DFT results

BaFe2C2 (I4/mmm), -1.5% biaxial strain in the (001) plane; DFT (PBEsol); frequency of the lowest Γ-point optical mode (negative values denote imaginary frequencies): 93.00 cm^-1
CoPt2Ni (#123); HISS (remark: doubtful); frequency of the lowest Γ-point optical mode (negative values denote imaginary frequencies): 118.3 cm^-1
SrSnO3 (#12); HSE06 hybrid DFT; calculated bandgap: 3.82 eV; vs measured: SrSnO3 (Pnma): band gap 3.9 eV (powder, 295 K, UV-Vis-NIR reflectance)
beta-Nb2C (P-31m); DFT-LDA; density of electronic states g(E) within roughly 0.2 eV on either side of the Fermi level: 0.470 states/eV per atom
InNbO4 (P2/c), +1.5% shear strain between [100] and [010]; CAM-B3LYP; frequency of the lowest Γ-point optical mode (negative values denote imaginary frequencies): 121.7 cm^-1
ZnCN2 (#122); rev-vdW-DF2; V/N: 13.4 Å^3/atom; vs measured: volume 13.16 Å³/atom (293 K, diffraction)
VMo2Mn (#216); MS2; V/N: 13.7 Å^3/atom
Na3MoO3F3 (#146), under biaxial strain of -3% in the (0001) plane; r2SCAN meta-GGA; V/N: 12.7 Å^3/atom; vs measured: unstrained Na3MoO3F3 (R3): volume 13.31 Å³/atom (diffraction)
Li2Ba2SbAs (#187); DFT (PBEsol) (remark: doubtful); static ε_r: 27.8
CaMn3O6 (#146); TPSS (remark: doubtful: it includes the strain energy of another functional's geometry); E_form: -2.01 eV/atom
rock-salt RbI; GLLB-SC; calculated direct band gap: 7.323 eV; vs measured: band gap 6.1 eV (rocksalt)
D0a TaNi3; DFT-LDA (remark: doubtful: it includes the strain energy of another functional's geometry); E_form: -0.39 eV/atom
In3Al2N2P3 (R3m); HSE12s; calculated bandgap: 0.00 eV
B2 PdIn, under biaxial strain of -1% in the (111) plane; DFT-LDA; V/N: 16.7 Å^3/atom
Lu3TaO7 (C2221); r2SCAN meta-GGA; E_form: -3.67 eV/atom
Sn4ZrS4Se6 (P3m1); SCAN; calculated direct band gap: 1.294 eV
In4AlP2Sb3 (#160); BEEF-vdW; compression modulus: 43 GPa
Sr2CdO3 (#71); TASK; electron effective mass m*: 0.46 m0
LaBiO2Se (I4mm); MACE-MPA-0+D3(BJ) (machine-learned potential); frequency of the lowest Γ-point optical mode (negative values denote imaginary frequencies): 55.88 cm^-1
Na4H2O2BrCl (#6); r²SCAN+D3(BJ)-ATM; calculated direct band gap: 4.373 eV
WMoTiC3 (#174); DFT-LDA; density of electronic states g(E) within roughly 0.2 eV on either side of the Fermi level: 0.723 states/eV per atom
LaLuCu2O2Te2 (#99); HSE06 hybrid DFT; calculated bandgap: 1.94 eV
Ba2Y2O5 (#12), -4.5% axial strain in the [100] direction; r2SCAN meta-GGA; static ε_r: 16.2
Mg4Ag3In (#123); PET-OMAD-S (machine-learned potential); V/N: 18.7 Å^3/atom